Computed values

Compound  Symmetry  experiment  Method  Result
La2CuInS5  Cmc21  -  HSE06  calculated min. direct gap 1.08 eV; calculated band-gap energy (incl. SOC) 1.08 eV
Ni20Sn3B6  Fm-3m  volume = 10.26 Å³/atom (diffraction)  r²SCAN  volume 10 Å3/atom